rVV10 gives a neutral Se vacancy (site 3 of 3) in Ga2SeS (Cm) (36-atom cell, from the pure elements) a formation energy of 2.45 eV.

DFT (PBEsol) gives neutral antisite Sb on the Sn sublattice in Sr3Sn4Sb (I4/mcm) (32-atom cell) a density of states within about 0.4 eV of the Fermi level of 0.452 states/eV per atom.

hybrid DFT (HSE06) predicts that Cs2NiCl5 (100) (I4mm) (10.8 Å film) has a mean distance to the nearest neighbour of 2.560 Å, a distance between the film's outermost nuclei of 10.33 Å and a shortest distance between two atoms of 2.198 Å.

BEEF-vdW gives Sc2Zr3Zn2 (11-20) (R3m) (11.9 Å film) a work function of 3.92 eV.

DFT (PBEsol) gives a neutral Pd vacancy in Y2PdAg (P4/mmm) (32-atom cell) a density of states within about 0.4 eV of the Fermi level of 0.778 states/eV per atom.

DFT (r2SCAN) predicts that the (10-10) surface of Ca2MgS3 (P-3m1) (10.1 Å film) has a surface energy of 1.18 J/m².

hybrid DFT (HSE06) predicts that VWPd4 (101) (P4/mmm) (10.6 Å film) has a density of states within about 0.2 eV of the Fermi level of 0.474 states/eV per atom, a spin polarisation near the Fermi level of 11.40 % and a largest spin moment on one atom of 2.218 μB.

AM05 gives Ni substituting for Zn (site 2 of 2) in CdZn3O4 (Pmm2) (1 in 12) a net spin moment of the cell of 2.045 μB and a largest spin moment on one atom of 1.529 μB.

EAM (force field) predicts that PdCu2Au4 (P4/mmm) has an energy of mixing from PdAu6 and PdCu6 in the P4/mmm structure of -79.17 meV/atom.

rev-vdW-DF2 predicts that neutral antisite Ti on the Ru sublattice (next to 8 Ru and 4 Ti) in TiNbRu6 (P4/mmm) (32-atom cell, from the pure elements) (remark: doubtful: it includes the strain energy of another functional's geometry) has a formation energy of -0.63 eV.

DFT (PBEsol) gives a (110)-oriented slab of MnPd4Cu4 (about 11 Å thick (on the ordered crystal's own axes), with Zn for the outermost Cu) a mean distance to the nearest neighbour of 2.558 Å, a height between the outermost atoms of 9.467 Å and a distance from a replaced site to the nearest atom of the rest of the film of 2.587 Å.

HISS gives the (10-10) surface of EuCdSn (P63mc) (12.7 Å film) a spin polarisation near the Fermi level of 25.23 % and a largest spin moment on one atom of 7.101 μB.

hybrid DFT (HSE06) predicts that the (100) surface of Zr3SiN (Cmcm) (3.4 Å film) has a work function of 3.17 eV.

DFT (PBEsol) predicts that CoPSe (Pca21) has a bulk modulus of 159 GPa.

hybrid DFT (HSE06) gives ordered Zn0.5Cd0.5GePAs (C2) a computed band gap of 1.33 eV.

MACE-MPA-0 (machine-learned potential) gives Ti substituting for Zr in MnFeZrSi2 (I-4m2) (1 in 5) a substitution energy of 0.72 eV.

DFT (r2SCAN) gives Y2Sc5N7 (C2/m) a computed band gap of 0.42 eV.

HISS gives ordered In0.8Ga0.2As (100) (I-4) (19.0 Å film) a computed band gap of 1.46 eV. In experiments on In0.8Ga0.2As (alloy, zinc blende, F-43m), the band gap is 0.56 eV (film, 77 K, photoluminescence).

DFT (r2SCAN) gives PbBiO2F (P21/m) a computed band gap of 2.67 eV.

DFT (PBEsol) gives a neutral Ir vacancy (site 1 of 3) in Ir5AuZn6 (Immm) (24-atom cell, from the pure elements) a formation energy of 0.18 eV.

rVV10 predicts that the neutral Se vacancy (site 2 of 7) in ordered In0.875Ga0.125Se0.875S0.125 (Pm) (32-atom cell, from the pure elements) has a formation energy of 2.13 eV.

r²SCAN+SOC predicts that the (110) surface of TiTaNbRu3 (P4mm) (8.6 Å film) has a work function of 4.68 eV.

DFT (r2SCAN) gives La2AlGa (Cmcm) a density of 6.020 g/cm³, a mean distance to the nearest neighbour of 2.975 Å, a lattice constant a of 9.309 Å, a lattice constant b of 7.756 Å, a lattice constant c of 5.724 Å and a mean distance from Al to its 2 nearest neighbours of 2.758 Å.

vdW-DF-cx gives ordered Ta0.5Nb0.5N (11-20) (P-6m2) (8.8 Å film) a work function of 4.02 eV.

hybrid DFT (HSE06) predicts that YAgSe2 (11-20) (P-3m1) (4.0 Å film) has a computed band gap of 2.38 eV.

hybrid DFT (HSE06) predicts that In2AlP3 (110) (Cmc21) (11.9 Å film) has a computed smallest direct gap of 2.375 eV.

TM predicts that MgScCu2 (110) (Fm-3m) (6.7 Å film) has a computed band gap of 0.00 eV.

DFT (r2SCAN) gives ZrNi3Ge2 (10-10) (P63/mmc) (3.4 Å film) a density of states within about 0.2 eV of the Fermi level of 0.788 states/eV per atom.

DFT (PBEsol) gives Zn substituting for Cd in K4CdCl6 (R-3c) (1 in 4) a lattice constant a of 11.93 Å, a lattice constant c of 14.75 Å, a mean distance from the doped site to its 6 nearest neighbours of 2.485 Å and a change in volume per atom of -1.072 %.

GAM predicts that Ba substituting for Y in delafossite YCuO2 (R-3m) (1 in 7) has a net spin moment of the cell of 1 μB and a largest spin moment on one atom of 0.096 μB.

DFT (r2SCAN) gives ordered Mg2IrGe0.5Si0.5 (P-6m2) a density of states within about 0.2 eV of the Fermi level of 0.238 states/eV per atom.

M06-SX predicts that a neutral Se-on-Sn antisite (site 1 of 3) in Sn3Ge5Se2Te6 (Cm) (48-atom cell) has a computed gap between filled and empty levels of 0.124 eV.